formula  symmetry  system  experiment  method  result
AuCuSb2  P-3m1  -  -  DFT (PBEsol)  lattice constant a 4.294 Å; lattice constant c 5.247 Å; density 9.988 g/cm³; mean distance to the nearest neighbour 2.688 Å; shortest distance between two atoms 2.623 Å
Na<sub>2</sub>PdC<sub>2</sub>  No. 164  (0001) biaxial strain ε<sub>∥</sub> = -2%, ordered-cell indexing  unstrained Na2PdC2 (P-3m1): a = 4.464 Å (powder diffraction)  DFT (PBEsol)  lattice constant a 4.370 Å; lattice constant c 5.222 Å
tetragonal lead titanate  No. 99  Ga-on-Pb substitution, Ga doping level: 12.5%  -  DFT (PBEsol)  lattice constant a 3.841 Å; lattice constant c 4.335 Å; mean distance from the doped site to its 8 nearest neighbours 2.542 Å; change in volume per atom 1.702 %
double perovskite cesium silver indium bromide  No. 225  -  a = 11 Å (cubic double perovskite, powder, XRD)  DFT (PBEsol)  lattice constant a 10.91 Å
Cr<sub>2</sub>AlB<sub>2</sub> MAB phase  -  Cd-on-Al substitution, 1/5 substitution  -  DFT (PBEsol)  lattice constant a 2.914 Å; lattice constant b 11.16 Å; lattice constant c 2.920 Å; mean distance from the doped site to its 2 nearest neighbours 2.358 Å; change in volume per atom 2.693 %
ordered BiSbSe<sub>0.5</sub>Te<sub>2.5</sub>  -  2D sheet  -  DFT (PBEsol)  lattice constant a 4.240 Å; lattice constant b 7.349 Å; height between the outermost atoms 7.461 Å
ordered Ga<sub>0.2</sub>Al<sub>0.8</sub>P  No. 82  -  -  DFT (PBE)  lattice constant a 8.706 Å; lattice constant c 5.506 Å
alpha-HFeO<sub>2</sub>  -  -  a = 9.913, b = 3.013, c = 4.58 Å (298 K, diffraction, on the paper's own axes)  DFT (PBE)  lattice constant a 10.02 Å; lattice constant b 3.016 Å; lattice constant c 4.654 Å
GaSe (gallium selenide)  No. 187  (0001) biaxial strain, ε<sub>∥</sub> = -0.75%  unstrained GaSe (ε, P-6m2): a = 3.743 Å  PBE+D3(BJ)  lattice constant a 3.751 Å; lattice constant c 15.94 Å
Zn<sub>2</sub>HfO<sub>4</sub>  No. 227  Y-on-Hf substitution, 1/4 substitution  -  DFT (PBE)  lattice constant a 8.815 Å; mean distance from the doped site to its 4 nearest neighbours 2.136 Å; change in volume per atom 1.530 %
ordered Zr<sub>0.25</sub>Ti<sub>0.75</sub>O<sub>2</sub>  No. 6  -  -  DFT (r2SCAN)  lattice constant a 6.040 Å; lattice constant b 3.799 Å; lattice constant c 9.193 Å
ordered GaSe<sub>0.75</sub>S<sub>0.25</sub>  No. 156  -  -  PBE+D3(BJ)  lattice constant a 3.736 Å; lattice constant c 31.57 Å
In2TeSe  P4/mmm  -  -  DFT (PBE)  lattice constant a 4.315 Å; lattice constant c 6.156 Å; density 6.318 g/cm³; mean distance to the nearest neighbour 3.051 Å; shortest distance between two atoms 3.051 Å
ZrC  -  (001) film, about 9 Å thick  -  DFT (PBE)  lattice constant a 3.324 Å; mean distance to the nearest neighbour 2.300 Å; height between the outermost atoms 7.027 Å
Si<sub>2</sub>CGe  No. 186  P-on-C substitution, 1/8 substitution  -  DFT (PBE)  lattice constant a 3.542 Å; lattice constant c 11.88 Å; mean distance from the doped site to its 4 nearest neighbours 2.381 Å; change in volume per atom 4.790 %
LiC6  P6/mmm  -  a = 4.305 Å (X-ray powder diffraction)  DFT (r2SCAN)  lattice constant a 4.310 Å; lattice constant c 3.655 Å